Task: estimate the HSE06 result for Fe₄Li₈O₁₁ (space group P1).
Answer: theoretical Eg 2.1 eV

Task: estimate the r2SCAN result for the (112) surface plane of PdSiTi (space group Pnma).
Answer: specific surface energy 2.0 J/m²

Q: What does the RPA on formation and cohesion (on r2SCAN's orbitals) give for strontium zinc niobate (space group P3̄m1)?
A: The E_coh (RPA) is 5.76 eV per atom and the RPA-calculated E_form is -2.975 eV per atom.

Q: What does a thermal average over PBEsol's bands (fitted to HSE06's, with spin-orbit coupling) give for Cu₂MgSSiTe₃ (space group Cm) (carriers: electrons)?
A: The HSE06 conductivity effective mass of electrons is 0.335 m_0.

Q: What does the RPA on the bulk modulus (on r2SCAN's orbitals) give for OTi₃ (space group P3̄1c)?
A: The bulk modulus K calculated within the RPA is 161 GPa.

Q: What does r2SCAN give for Y-124 (Y-124)?
A: The magnetization M is 0.0 μ_B/atom.

Q: What does PBEsol give for Fe3Al2Ge4 (space group Cmcm)?
A: The rigidity modulus is 81 GPa and the Young's modulus E is 209 GPa.

Q: What does HSE06 give for In4SnO7 (space group Pmn21)?
A: The theoretical minimum direct band gap is 2.90 eV and the theoretical band-gap energy (incl. SOC) is 2.04 eV.

Q: What does r2SCAN give for Sr3Sc2O6 (space group I4/mmm)?
A: The enthalpy of formation is -3.4 eV per atom.

Task: estimate the AFQMC on cohesion (with the RPA's size correction) result for B₂O₆SnTi (space group R3̄).
Answer: AFQMC cohesive energy 6.163 eV per atom and relative correlation contribution to the cohesive energy 35 %

Task: estimate the HSE06 result for rock-salt barium oxide (space group Fm3̄m).
Answer: theoretical Eg 3.3 eV
Measurements on it find a band gap of 4.0 eV (rocksalt).

Q: What does r2SCAN give for Li2Mg3Si2 (space group R3m)?
A: The mass density is 1.86 g/cm3, the energy relative to competing phases is 11 meV atom⁻¹ and the atomization energy per atom is 2.75 eV per atom.

Q: What does r2SCAN+rVV10 give for AgCd2GaSe4 (space group I-42m)?
A: The theoretical Eg is 0.9 eV.
In experiments on AgCd2GaSe4 (Pmn21), the band gap is 1.7 eV (293 K, optical absorption edge).

Q: What does r2SCAN+U give for Mo₂O₁₃V₄ (space group C2/m)?
A: The mass density is 4.31 g/cm3 and the density of states at the Fermi level is 0.23 per eV per atom.

Task: estimate the HSE06 result for Mg₂SSe₂Zn (space group Cmc2₁).
Answer: theoretical Eg 3.5 eV

Q: What does r2SCAN+U give for Mn₂O₆Ti (space group P3̄1m)?
A: The rigidity modulus is 138 GPa and the Young's modulus E is 348 GPa.

Q: What does r2SCAN give for Ge₂LaMn₂ (space group I4/mmm)?
A: The maximum local moment m_max is 3.72 Bohr magnetons, the μ0M is 0.00 T, the absolute spin polarisation at the Fermi level is 0.00 % and the lowest energy among non-FM spin configurations, referenced to FM is -113 meV per magnetic atom.
Experimentally, it has an ordered moment of 3 μB (for Mn, 2 K, neutron diffraction) and a net moment of 0.624 μB/atom (roughly, the net moment of a noncollinear order, at 10 K, by SQUID magnetometry, on a single crystal).

Q: What does r2SCAN+rVV10 give for the (201) surface plane of I₃Se (space group C2/m)?
A: The IP is 6.0 eV.

Task: estimate the HSEsol result for Sn₆Sr₂Zn₃ (space group Cmcm).
Answer: cell volume per atom 25 Å3/atom

Q: What does r2SCAN+rVV10 give for silicon oxide phosphate (space group R3̄)?
A: The rigidity modulus is 72 GPa and the Young's modulus E is 170 GPa.

Q: What does r2SCAN give for NaLaMgH6 (space group P3)?
A: The cell volume per atom is 11 Å3/atom.

Task: estimate the derived from the RPA on formation and cohesion (on r2SCAN's orbitals) result for MoZn₃ (space group Pm3̄m).
Answer: RPA formation energy of the compound per Zn atom -0.08 eV

Task: estimate the HSE06 result for ordered Mg₀.₅Zn₀.₅SiP₂ (space group I4̄).
Answer: cell volume per atom 20 Å3/atom

Q: What does r2SCAN give for the (101̄2) surface plane of HgN₂Ti₃ (space group P6₃/mmc)?
A: The electron work function is 3.5 eV.